According to r2SCAN, BiOF [P42/m] has an average volume per atom of 18.4 A^3/atom. Experimentally, BiOF (P4/nmm) has a volume of 14.57 Å³/atom (diffraction).

According to r2SCAN+U, MnO [Pca21] has a theoretical density of 4.37 g/cm³ and an E_hull (compound itself excluded from the hull) of 19 meV atom⁻¹. Experiment gives MnO (Fm-3m) a density of 5.37 g/cm³ (296 K).

According to r2SCAN, TiNb4Te2S6 [Cmce] has a theoretical density of 5.64 g/cm³, an E_hull (compound itself excluded from the hull) of 41 meV atom⁻¹, an atomization energy per atom of 5.26 eV atom⁻¹ and a total density of states (TDOS) at EF of 0.34 per eV per atom.

According to r2SCAN, CaZrO [P3m1] (remark: the magnetic order is undecided) has a largest local moment of 0.21 μ_B, a magnetization of 0.01 T, a magnitude of the spin polarization at the Fermi level of 17 % and a ferromagnetic stabilization energy relative to the lowest competing magnetic order of 0.0 meV per magnetic atom.

At the r2SCAN level, MoNi2Si2 [C2/c] shows a theoretical density of 7.31 g/cm³, an E_hull (compound itself excluded from the hull) of 126 meV atom⁻¹, an atomization energy per atom of 5.24 eV atom⁻¹ and a total density of states (TDOS) at EF of 0.45 per eV per atom.

At the r2SCAN level, MgZn3Al4O10 [Pmc21] (no spin) shows a theoretical density of 4.60 g/cm³ and an atomization energy per atom of 5.41 eV atom⁻¹.

According to r2SCAN, Ga2SiO3 [P63/mmc] (no spin) has a theoretical Eg^dir of 0.26 eV.

At the r2SCAN level, BaIr2O5 [P-1] shows a formation enthalpy of -1.44 eV atom⁻¹.

According to r2SCAN, a (1 1 1) slab of Pt2Ga3Si [Pn-3m] has a specific surface energy of 1.00 J/m2.

According to r2SCAN, B4C [Cmc21] has a shear modulus G of 205 GPa and a modulus of elasticity in tension of 481 GPa. When B4C (R-3m) is measured, the shear modulus is 197.2 GPa (ceramic, ultrasonic velocities) and the Young's modulus is 457 GPa (polycrystal, 295 K, ultrasonic pulse-echo overlap).

At the r2SCAN level, ZnCo3S8 [P63/mmc] shows a magnetic moment of 0.25 μB/atom.

At the r2SCAN level, CuAuCdO [P4mm] shows a magnetic moment of 0.00 μB/atom.

According to HSE06, anatase TiO2 [I41/amd] has a theoretical Eg^dir of 3.99 eV. In experiments on it, the smallest direct gap is 3.5 eV (anatase).

At the r2SCAN, by a search for non-collinear orders level, Sr8ScAl3Ru4O24 [Pm-3m] shows a total magnetic moment allowing for noncollinear order of 0.27 μB per formula unit.

According to linear response in PBEsol, YZrCo4 [F-43m] has an EPC constant λ of 0.32.

At the r2SCAN+rVV10 level, Mg2GaPN4 [Pmn21] shows an average volume per atom of 10.9 A^3/atom.

According to r2SCAN, Ti2FeCo2Sb3 [P3m1] has a magnetic moment of 0.00 μB/atom.

At the r2SCAN+rVV10 level, P12O25 [P21/m] shows a theoretical density of 2.86 g/cm³, an E_hull (compound itself excluded from the hull) of 25 meV atom⁻¹ and an atomization energy per atom of 5.10 eV atom⁻¹.

According to r2SCAN+rVV10, NiZn2As2Br2 [P-3m1] has a formation enthalpy of -0.42 eV atom⁻¹.

According to r2SCAN, AlSeF7 [P1] (no spin) has an average volume per atom of 15.4 A^3/atom.

At the HSE06, with r2SCAN's spin-orbit correction level, ZnIn2P2Te [Imm2] (light: sun, lifetime: 1, gap: HSE06, bands: semilocal) shows a theoretical cell absorber Eg of 1.44 eV.

According to HSE06, Lu2ZnS4 [Fd-3m] has a theoretical Eg^dir of 1.68 eV. As measured, Lu2ZnS4 (olivine type, Pnma) has a band gap of 3.7 eV.

At the r2SCAN level, the (103) surface of CuAlSi2N4 [I-4] (remark: may be polar) shows a specific surface energy of 2.74 J/m2.

At the r2SCAN+rVV10 level, CuTiO2(SeO3) [P-1] shows a theoretical density of 4.45 g/cm³ and an atomization energy per atom of 4.96 eV atom⁻¹.